Computed values

Calculations on HfSnO4 [P-421m] with DD-RSH-CAM yield a computed lowest direct bandgap of 5.751 eV. Calculations on Sr2AlNbO6 [Fm-3m] with r2SCAN+D3(BJ)+SOC yield a computed lowest direct bandgap of 3.476 eV. Calculations on MgZnO2 [P-4m2] (-4.5% biaxial strain in the (001) plane) with TASK yield a computed lowest direct bandgap of 3.199 eV. Experiment gives MgZnO2 (alloy, P63mc) a band gap of 4.5 eV (film). Calculations on Na₂KRbSe₂ [P4mm] with hybrid DFT (HSE06) yield a computed lowest direct bandgap of 2.968 eV.